compound & symmetry & system & method & result & experimental value \\
\hline
hexagonal TaWN2 & P-6m2, hexagonal & - & DFT (PBEsol) & ΔH_f -0.78 eV per atom & - \\
cubic ZrPtGe & F-43m, cubic & uniaxial strain ∥ [110]: -3% & DFT (PBE) & mean atomic volume 19.8 Å3/atom & unstrained ZrPtGe (Pnma): volume = 16.91 Å³/atom (295 K, diffraction) \\
half-Heusler LiMgP & - & - & rSCAN & mean atomic volume 17.7 Å3/atom & - \\
rhombohedral BaHgO2 & R-3m, rhombohedral & - & DFT (r2SCAN) & calculated energy gap 2.75 eV & - \\